Computed values

Ag by PBE -> cell length a 4.150 angstrom [measured: a = 4.08 Å (photographic X-ray diffraction)]
cobalt nickel silicide (CoNiSi4) [R-3m, #166], (11-20) slab, film 5.7 angstroms in thickness by rev-vdW-DF2 (remark: doubtful: it includes the strain energy of another functional's geometry) -> specific surface energy 1.80 J/m2
Pd3PtGe2Si2 [Pm] by vdW-DF-cx (remark: doubtful: it includes the strain energy of another functional's geometry) -> E_mix (ref. Pt2GeSi and Pd2GeSi, both Pmn21) -2.373 meV per atom
lanthanum platinum germanide (LaPtGe) [I41md, #109], (110) slab, film 6.0 angstroms in thickness by PBE -> density of states within about 0.2 eV of the Fermi energy 0.686 states/eV per atom
lead tin sulfide (Pb2SnS3) [P21/m, #11], (010) slab, film 8.4 angstroms in thickness by optB86b-vdW (remark: doubtful: it includes the strain energy of another functional's geometry) -> specific surface energy 0.40 J/m2
indium nitride (InN) by HSEsol -> theoretical maximum bandgap in the neighbourhood of the Fermi energy 0.630 eV, theoretical energy gap between occupied and unoccupied states 0.630 eV [measured: band gap 0.71 eV (10 K)]
ordered Ge0.5Si0.5O2(010) surface [P21212, #18], film 7.0 angstroms in thickness by PBEsol -> conduction band minimum below the vacuum level 4.50 eV
Ge4SnSiN8 [I-4, #82] by PBE -> theoretical energy band gap 1.42 eV
titanium molybdenum silicide (Ti3MoSi8) [Imm2, #44], neutral titanium-site vacancy (V_Ti) (site 2 of 2), 36-atom supercell, referenced to the pure elements by PBE -> ΔEf 2.14 eV
intermetallic IrAuIn4 [R-3m, #166] by PET-MAD-S 1.6 (machine-learned potential) -> modulus of rigidity (Hill average) 21.43 GPa, isotropic Young's modulus in the Voigt–Reuss–Hill (VRH) scheme 59.37 GPa, single-crystal elastic constant C11 117.2 GPa, single-crystal elastic constant C12 71.34 GPa, single-crystal elastic constant C13 70.48 GPa, single-crystal elastic constant C33 118.2 GPa
Y2K2S3O [Pm, #6] by PBEsol -> theoretical energy band gap 2.19 eV
ordered W0.5Mo0.5Si2(100) surface [C2/m, #12], film 11.8 angstroms in thickness by PBE -> density of states within about 0.2 eV of the Fermi energy 0.433 states/eV per atom
cubic perovskite MoBaO3, neutral barium-site vacancy (V_Ba), 35-atom supercell, referenced to the pure elements by PET-MAD-S 1.6 (machine-learned potential) -> ΔEf 3.98 eV
Ga4CdAs4S(11-20) surface [R3m, #160], film 8.0 angstroms in thickness by LDA (remark: doubtful: it includes the strain energy of another functional's geometry) -> specific surface energy 0.72 J/m2
Li4NCl(11-20) surface [R-3m, #166], film 3.6 angstroms in thickness by LDA (remark: doubtful: it includes the strain energy of another functional's geometry) -> specific surface energy 0.51 J/m2
ZnMgGeSiO6 [R3, #146] by HSE06@PBE -> theoretical energy band gap 5.20 eV
kagome FeGe(10-10) surface, film 5.7 angstroms in thickness by PBE -> specific surface energy 1.48 J/m2
LiAsF6 [R-3], Sb substituting for As, 1 in 4 by r²SCAN -> substitution energy E_sub -1.40 eV
cadmium magnesium zinc telluride (Cd2Mg5Zn3Te10) [Pm, #6] by PBEsol -> cell volume per atom 31.9 A^3/atom
Au2SiP2 [Cmcm, #63] by WC -> density of states within about 0.4 eV of the Fermi energy 0.308 states/eV per atom
1T-TiSe2, nanosheet, 3 layers thick by rev-vdW-DF2 -> density of states within about 0.2 eV of the Fermi energy 0.288 states/eV per atom
intermetallic CoNiCu [I4mm, #107] by EAM (force field) -> bulk modulus 157 GPa
TiNbRu2 [Fm-3m], Ag substituting for Ru, 1 in 16 by PBE -> cell length a 6.275 angstrom, doped-site bond distance d_avg, averaged over the 8 nearest neighbours 2.766 angstrom, atomic volume change ΔΩ/Ω0 0.915 %
GeSe2, nanosheet by PBE -> conduction band minimum below the vacuum level 4.36 eV